Calculated properties

SrLaAgSe3 (C2/m), +1.5% biaxial strain in the (010) plane
functional: HSE06
volume per atom: 28.8 Å^3/atom

NiAs-type AlAs (P6₃/mmc), biaxially strained by -2% in the (0001) plane
functional: LDA
volume per atom: 17.4 Å^3/atom
experiment: unstrained AlAs (F-43m): volume 22.67 Å³/atom (diffraction)

La₂RhCd₄Ge₂ (I4/mmm)
functional: r2SCAN
volume per atom: 24.1 Å^3/atom

Fe₄Ir₂GaGe (P4̄m2)
functional: HSE06
volume per atom: 13.4 Å^3/atom